zirconium(III) nitride (ZrN), (10$\bar{1}$0)-oriented film, about 8 Å thick by GGA-PBEsol => E$_{vac}$ − E$_F$ 4.0 eV
Li$_2$CdPb in #225, In$_{\mathrm{Cd}}$ defect, 1 in 8 by GGA-PBEsol (remark: doubtful) => substitution energy -0.1 eV
WMoSi$_4$ in #65 by SevenNet-l3i5 (machine-learned potential) => cell volume per atom 14 Å³ per atom
MgCdSSe in #156 by SevenNet-0 (machine-learned potential) => formation energy per atom -1.0 eV/atom
rocksalt lead monoselenide in #225, (0 0 1) slab, 15.5 Å film by SevenNet-l3i5 (machine-learned potential) => surface energy per unit area 0.2 J/m²
GeSiO$_4$ in #14, (0 0 1) slab, 7.0 Å film by LAK => IP 7.6 eV
In6Ga6As2PSb9 in P1 by r²SCAN => D$_{calc}$ 5.489 g/cm^3, mean nearest-neighbour distance 2.590 angstrom, a-axis length 8.801 angstrom, b-axis length 9.821 angstrom, lattice parameter c 9.821 angstrom, average distance d$_{avg}$ from As to the 4 nearest atoms 2.622 angstrom
elemental gallium-I, under +2.4% of biaxial strain in the (100) plane by GGA-PBE => density of states N(E) averaged over approximately E$_F$ ± 0.4 eV 0.261 states/eV per atom
LaScSi$_2$O$_7$ in #5, V$_{\mathrm{Si}}^{0}$ defect, 33-atom cell by r²SCAN => total spin moment m$_s$ of the cell 2 μB, highest spin moment of any atom 0.872 μB
α-Mg3Bi2 in P-3m1 by r²SCAN => cell volume per atom 28 Å³ per atom
CdZn5Te2SSe3 in Cm by Stillinger-Weber (force field) => compression modulus 73 GPa
SnGe$_4$STe$_4$ in #8, (0 1 0) slab, 8.4 Å film by HSE06@PBE => computed E$_g$^dir 1.303 eV
Ti3NbN4 in P4/mmm by MACE-MPA-0 (machine-learned potential) => cell volume per atom 10 Å³ per atom
Al$_5$BN$_6$ in #146, V$_{\mathrm{Al}}^{0}$ defect (site 2 of 3), 48-atom cell, from the pure elements by r²SCAN (remark: doubtful: it includes the strain energy of another functional's geometry) => formation energy E$_f$ 8.2 eV
Pb2SSe in P3m1, (11-20) surface, 5.0 Å film by GGA-PBEsol => IP 4.5 eV
GaAlO$_3$ in #155, V$_{\mathrm{Al}}^{0}$ defect, 40-atom cell, from the pure elements by r2SCAN+D3(BJ) => formation energy E$_f$ 13.1 eV
GaInN$_2$ in #156, N$_{\mathrm{i}}^{0}$ defect, 36-atom cell, from the pure elements by SevenNet-l3i5 (machine-learned potential) => formation energy E$_f$ 2.1 eV
In$_5$GaTe$_3$Se$_3$, free-standing 2D crystal by DFT-LDA (remark: doubtful) => IP 5.8 eV
Co$_2$Pd in #139, (1 1 0) slab, 9.4 Å film by GGA-PBE => surface energy per unit area 1.9 J/m²
3R-WS2 in R3m by PBE+D3(BJ) => formation energy per atom -0.9 eV/atom; vs measured: WS2 (P63/mmc): formation enthalpy -259.4 kJ/mol (thermochemical tables)
CdHg$_4$S$_5$ in #44, (1 0 0) slab, 4.2 Å film by DFT-LDA => electron affinity (EA) 4.4 eV
In$_3$GaN$_3$As in #6 by DFT-LDA => density of states N(E) averaged over approximately E$_F$ ± 0.4 eV 0.109 states/eV per atom
Pb$_6$S$_5$Se in #12 by LAK (remark: doubtful) => conduction-band effective mass 0.20 m₀
PbGeSSe in #31, (0 1 0) slab, 11.5 Å film by GGA-PBE => electron affinity (EA) 2.9 eV
Sr$_3$CrN$_3$ in #176, (0001) slab, 7.9 Å film by r²SCAN (remark: doubtful) => density of states N(E) averaged over approximately E$_F$ ± 0.2 eV 0.274 states/eV per atom
W2Mo2SeSTe6 in Cm by PET-OMat-S (machine-learned potential) (remark: doubtful: it includes the strain energy of another functional's geometry) => formation energy per atom -0.3 eV/atom
LiSbTe$_2$ in #113, (1 0 0) slab, 11.0 Å film by GGA-PBEsol => IP 4.9 eV
mercury(II) sulfide (HgS) in #186, under +0.75% of biaxial strain in the (0001) plane by GGA-PBEsol => a-axis length 4.196 angstrom, lattice parameter c 13.51 angstrom
monoclinic nickel diphosphide in #15, (0 0 1) slab, 14.5 Å film by r²SCAN => surface energy per unit area 1.8 J/m²
hcp rhenium, W$_{\mathrm{Re}}$ defect, 1 in 36 by GGA-PBEsol => substitution energy 0.5 eV
silver(I) nitrite (AgNO$_2$) in #44, free-standing 2D crystal, 2 layers by PBE0@PBE => computed E$_g$^dir 3.909 eV
Li5TiNAs2 in P4/mmm, Zr substituting for Ti, 1 in 4 by GGA-PBEsol => a-axis length 5.518 angstrom, lattice parameter c 4.079 angstrom, average distance from the dopant site to its 2 nearest neighbors 2.124 angstrom, per-atom volume change ΔV/V$_0$ 3.150 %